Calculations on alpha-LiAlO2 in R-3m with r2SCAN yield a cell volume per atom of 8.0 Å3/atom. Experiment gives LiAlO2 (P41212) a volume of 10.52 Å³/atom (diffraction).

With OFR2, we obtain for tetragonal Hf3TaFe4 in #123 a cell volume per atom of 14.8 Å3/atom.